NaAlSe2 (I-4) (no spin) was studied in r²SCAN+rVV10, where its volume equals 26.8 A^3/atom. Experimentally, NaAlSe2 (C2/c) has a volume of 24.88 Å³/atom (diffraction).

Within r²SCAN, LiRbSi2O5 (P2_12_12, no. 18) is found to have a volume of 13.9 A^3/atom.

Within HSE06, strontiofluorite (SrF2) is found to have an E_form of -4.08 eV per atom. In experiments on it, the formation enthalpy is -1217.1 kJ/mol (cubic, 298 K).

Within PBEsol, MgRhGa (P4/nmm) is found to have an E_form of -0.52 eV per atom.

FeRbO2 (R-3m, no. 166) was studied in r²SCAN+U, where its volume equals 13.5 A^3/atom. In experiments on FeRbO2 (Pbca), the volume is 16.86 Å³/atom (298 K, diffraction).

HgScC2O6 (R-3, no. 148) was studied in r²SCAN, where its highest magnetic moment on any atom equals 0.32 μ_B, its magnetization equals 0.00 T and its energetic preference for ferromagnetism over the lowest-lying alternative ordering equals -31 meV per magnetic atom.

Within r²SCAN, MnNi2S2 (P-3m1, no. 164) is found to have a calculated bandgap of 0.00 eV.

Within PBE, HgLuSe2Cl (C2/m, no. 12) is found to have an E_form of -1.25 eV per atom.

Within r²SCAN+D4, (S8)3(AsI3) (R3m) is found to have a magnetization M of 0.00 μ_B/atom.

Within r²SCAN+rVV10, CuCsBr2 (Cmcm, no. 63) is found to have a magnetization M of 0.00 μ_B/atom.

Within PBE, KCr3S5 (C2/m) is found to have a magnetization M of 0.00 μ_B/atom.

Within rev-vdW-DF2, LiSbS2 (Cm) is found to have an E_form of -0.72 eV per atom.

Y2Pt5In4 (R3m) was studied in a learned potential, which relaxed it where DFT didn't, where its volume V from ML-potential-only geometry optimization equals 20.23 A^3/atom, its formation energy (MLIP relaxation, no DFT) equals -0.854 eV per atom and its ML-predicted energy above hull at the ML-relaxed geometry equals 28 meV/atom.

Within r²SCAN, InIrSm (P-62m, no. 189) (remark: 4f moments left out) is found to have a magnetization M of 0.00 μ_B/atom.

Within r²SCAN+U+rVV10, CrVI2Br2 (C2/c) is found to have a D_calc of 4.81 g/cm^3 and an energy relative to competing phases of 93 meV/atom.

Within G₀W₀@HSE06, CrCuF6 (R-3, no. 148) (start: HSE06) is found to have a HSE06+G0W0 band gap of 2.20 eV, a smallest same-spin direct gap from G0W0 on top of HSE06 of 2.20 eV, a spin splitting of the conduction band edge (HSE06+G0W0) of 4.31 eV and a valence band edge spin splitting (HSE06+G0W0) of 2.73 eV.

Within r²SCAN+rVV10, Mn3Br8 (C2/m, no. 12) is found to have a D_calc of 4.49 g/cm^3, an energy relative to competing phases of 21 meV/atom, a cohesive energy of 3.02 eV per atom and a N(E_F) of 0.36 per eV per atom.

Mg2CdSb2 (Cm) was studied in r²SCAN+rVV10, where its bulk modulus B_0 equals 33 GPa.

Rb3P (P6_3/mmc, no. 194) was studied in PBE, where its E_form equals -0.15 eV per atom.

Within r²SCAN+rVV10, Co2RbTeO6 (Ama2, no. 40) is found to have an E_form of -1.40 eV per atom.

Within r²SCAN+U, CrNiO2 (R-3m, no. 166) is found to have an E_form of -1.57 eV per atom.

Within PBEsol+U+V (U and V by linear response), distorted infinite-layer FeCaO2 is found to have a largest magnetic moment on any atom calculated with PBEsol+U+V of 3.28 μ_B.

CaPbFe2O6 (Fm-3m) was studied in r²SCAN+rVV10, where its D_calc equals 6.91 g/cm^3, its energy relative to competing phases equals 51 meV/atom, its cohesive energy equals 5.07 eV per atom and its N(E_F) equals 0.18 per eV per atom.

V4Li5O9 (Cm, no. 8) was studied in r²SCAN+U, where its magnetization M equals 0.06 μ_B/atom.